Simulation summary

At the PBE level, Mn2Ni4InSb (R-3m) (-0.5% biaxial strain in the (0001) plane) shows a calculated band-gap energy of 0.0 eV.

As measured, SiO2 (P6222) has a volume of 13.23 Å³/atom (diffraction). At the AM05 level, SiO2 (silicon dioxide) (P6222) shows a volume of 14 Å³/atom.